Computed values

According to SCAN, SrLa2SnO6 (space group R-3) (on the lattice of CaLa2SnO6) has a theoretical energy band gap of 4.87 eV. At the r²SCAN+rVV10 level, trigonal WPtS3Te (space group P3m1, no. 156) shows a theoretical energy band gap of 0.00 eV. At the HSE06 level, orthorhombic Cd3HgS4 (space group Amm2, no. 38) ((010) in-plane biaxial strain of -0.75%) shows a lattice parameter a of 4.165 Å, a unit-cell edge length b of 10.21 Å, a unit-cell parameter c of 10.10 Å, a ρ of 5.154 g/cm³, a ⟨dNN⟩ of 2.514 Å and a shortest Hg–X distance (X in the first shell) of 2.510 Å. According to r2SCAN, fluorite-type PbO2 has a ρ of 10.49 g/cm³, a ⟨dNN⟩ of 2.308 Å, a lattice parameter a of 5.330 Å and a shortest Pb nearest-neighbor distance of 2.308 Å. Experimentally, it has a = 5.349 Å (fluorite). Experimentally, PbO2 (P42/mnm) has a density of 9640 kg/m³, or 9.64 g/cm³ (298 K). According to rSCAN, SrNb2Se6 (space group P-31m) has a hole effective mass mh* harmonically averaged over directions of 0.466 m_e. At the LDA level, triclinic C6Al2Cl10N2Se4 (space group P-1, no. 2) (remark: doubtful) shows a hole effective mass mh* harmonically averaged over directions of 2.945 m_e. According to PET-MAD-S 1.6 (machine-learned potential), CdO (space group P63mc) (at 16 GPa) has an average volume per atom of 13.4 Å³ per atom. In experiments on CdO (Fm-3m) at ambient pressure, the volume is 12.95 Å³/atom (diffraction). According to PBEsol, rhombohedral Ti2ZnN (space group R-3m, no. 166) (+0.8% strain applied along the [1-100] axis) has an average volume per atom of 12.7 Å³ per atom. At the r2SCAN level, tetragonal Pu2Rh2In (space group P4/mbm, no. 127) (+0.8% strain applied along the [100] axis) shows a net magnetization of 1.96 μ_B/atom. According to PBEsol, trigonal V2Ta4C3N3 (space group P3m1, no. 156) has a DOS within ~0.4 eV of EF of 0.577 states/eV per atom, a G_VRH of 189.5 GPa, a Hill-averaged Young's modulus of 476.1 GPa, a C11 of 575.0 GPa, a C12 of 208.4 GPa and a C13 of 141.0 GPa. At the mTASK level, tetragonal CoPtNi2Si4 (space group I4mm, no. 107) ((001) in-plane biaxial strain of +2.4%, no out-of-plane cell relaxation) shows a theoretical energy band gap of 0.00 eV. At the vdW-DF-cx level, triclinic SrAu2BiF8 (space group P-1, no. 2) shows a theoretical energy band gap of 0.00 eV. At the WC level, tetragonal KLiWO4 (space group I-4, no. 82) shows a conduction-band effective mass of 0.94 m_e. At the r2SCAN level, monoclinic Mg3Pb3Cu4In4 (space group C2/m, no. 12) (75% unlike-species pairs, C2/m ordering) shows a DOS within ~0.4 eV of EF of 0.334 states/eV per atom. At the PBEsol level, wurtzite BeO (space group P63mc) (-1.2% uniaxial strain along [1-100]) shows an average volume per atom of 6.8 Å³ per atom. In experiments on unstrained BeO (P63mc), the volume is 6.90 Å³/atom (diffraction). At the LDA level, monoclinic La3Ru2Sn3 (space group C2/m, no. 12) shows a DOS within ~0.2 eV of EF of 0.601 states/eV per atom. At the PBEsol level, ZrPdAuIn (space group F-43m) shows a C44 of 67.68 GPa and a VRH Poisson's ratio of 0.410. At the HSE06+D3 level, YAlCl6 (space group C2) (+2% biaxial strain in the (001) plane) (remark: doubtful) shows a hole effective mass mh* harmonically averaged over directions of 2.737 m_e. At the PBEsol level, tetragonal InScB2N4 (space group I-42m, no. 121) shows a G_VRH of 58.73 GPa, a Hill-averaged Young's modulus of 161.8 GPa, a C11 of 286.3 GPa, a C12 of 174.3 GPa and a C13 of 154.3 GPa. According to EV93, monoclinic Zr2V2S7Se (space group Cm, no. 8) (keeping the Zr2Sn2S7Se lattice) has a net magnetization of 0.17 μ_B/atom. At the r²SCAN+D3(BJ)-ATM level, monoclinic C2N2O6S2 (space group C2/c, no. 15) shows an average volume per atom of 12.9 Å³ per atom. According to PET-OMat-S (machine-learned potential), tetragonal SnSe (space group I4/m, no. 87) ((001) in-plane biaxial strain of -0.8%) has an average volume per atom of 35.3 Å³ per atom. When unstrained SnSe (Fm-3m) is measured, the volume is 27.27 Å³/atom (diffraction). According to PET-OMat-S (machine-learned potential), monoclinic MnGe7SeTe7 (space group Cm, no. 8) has a lowest optical-branch frequency at the BZ center (negative for an imaginary mode) of 38.19 cm-1. According to MS-PBEl, monoclinic TiTaSe4 (space group C2/m, no. 12) (keeping the HfTaSe4 lattice) has a DOS within ~0.2 eV of EF of 0.472 states/eV per atom. At the SevenNet-l3i5 (machine-learned potential) level, tetragonal La2Y2In2O (space group I4/mmm, no. 139) shows a ΔHf of -1.20 eV per atom. According to r²SCAN+D4, NiAs-type BaO (space group P63/mmc) (-3% biaxial strain in the (10-10) plane) has a strain energy of 16.72 meV/atom and a direction-averaged in-plane stress σip (positive for tension) of -4.305 GPa. At the vdW-DF level, tetragonal Ta2TiWCo8 (space group P-4m2, no. 115) shows a DOS within ~0.4 eV of EF of 1.543 states/eV per atom, a spin polarisation in the vicinity of the Fermi level of -15.18 % and a largest on-site spin moment of 0.543 μB. At the HSE06 level, trigonal Ba3MnSb2O6 (space group P-3m1, no. 164) (under 6 GPa pressure) shows a largest on-site spin moment of 4.438 μB. According to PBEsol, rhombohedral MgTi3Cu4 (space group R-3m, no. 166) has a ΔHf of -0.06 eV per atom. At the PBEsol level, Mg3Al2P4 (space group C2/c) (at 6 GPa) shows an average volume per atom of 17.9 Å³ per atom. According to MACE-MPA-0 (machine-learned potential), tetragonal Pd4Ni3Ga (space group I4/mmm, no. 139) (remark: without LO-TO splitting) has a top zone-centre optical mode of 220 cm-1. According to LDA, tetragonal Cr4PtPd2Ni3 (space group P4mm, no. 99) (remark: not the ground state; doubtful) has a largest on-site spin moment of 0.001 μB.